First-principles data

When BaCu2SnS4 (Ama2) is calculated with r²SCAN+rVV10, the average volume per atom is 23.0 Å³ per atom.
When CuAl2-type CrSb2 is calculated with PBE, the average volume per atom is 20.5 Å³ per atom. Measurements on CrSb2 (Pnnm) find a volume of 22.59 Å³/atom (diffraction).
When Cs2SnI2Cl2 (I4/mmm) is calculated with r2SCAN, the average volume per atom is 43.1 Å³ per atom.
We ran HSE06 on K3Ba2MgSb3 (Amm2) and found that its average volume per atom is 37.7 Å³ per atom.
We ran r²SCAN+rVV10 on KCoO2 (I-42d) and found that its average volume per atom is 14.3 Å³ per atom. When KCoO2 (P4/nmm) is measured, the volume is 14.36 Å³/atom (diffraction).
We ran r²SCAN+D4 on α-Se2Br2 and found that its average volume per atom is 31.0 Å³ per atom. In experiments on it, the volume is 31.48 Å³/atom (diffraction).
We ran r2SCAN on Cs5CoCl4F4 (Pm) and found that its average volume per atom is 30.4 Å³ per atom.
When Ta4Ir3Pd (P4/mmm) is calculated with r2SCAN, the average volume per atom is 15.9 Å³ per atom.